Benchmark for anti-Ruddlesden-Popper Sr4P2O

Lattice constant c
- experiment: 15.985 Å
- calculated, DFT (PBE): 16.04 Å
- calculated, r2SCAN meta-GGA: 16 Å

Lattice constant a
- experiment: 4.794 Å
- calculated, r2SCAN meta-GGA: 4.814 Å
- calculated, DFT (PBE): 4.834 Å